Computed values

ZnCd₃Te₄ (P-43m, No. 215) by LDA -> bulk modulus 48 GPa
cesium cadmium tribromide (P6₃/mmc, No. 194) by PBE -> volume 36.6 Å³ per atom [experiment: CsCdBr3 (P63mc): volume = 34.87 Å³/atom (293 K, diffraction)]
AlGaN₂ (11-20) surface (P3m1, No. 156), slab thickness = 7.9 Å by PBE -> ionization potential 5.69 eV
HInO2 (Pmn21), (100) surface, 4.9 Å film by HSE06@PBE -> calculated band gap 3.14 eV [experiment: HInO2 (Pmn21): optical gap = 3.7 eV (at an unstated temperature, by diffuse reflectance, on a powder)]
Pd₂In₃ (0001) surface (P-3m1, No. 164), slab thickness = 16.9 Å by PBE -> work function 4.06 eV
PtAg3 (Pm-3m), (111) surface, 9.3 Å film by PBEsol -> density of states within about 0.2 eV of the Fermi level 0.281 states/eV per atom
TaWS₄, vanadium-for-tantalum substitution in a sheet, 1-in-6 replacement by PBE (remark: doubtful: it includes the strain energy of another functional's geometry) -> substitution energy 0.62 eV
GeSiO₄ (001) surface (C2, No. 5), slab thickness = 12.7 Å by PBEsol -> electron affinity 5.32 eV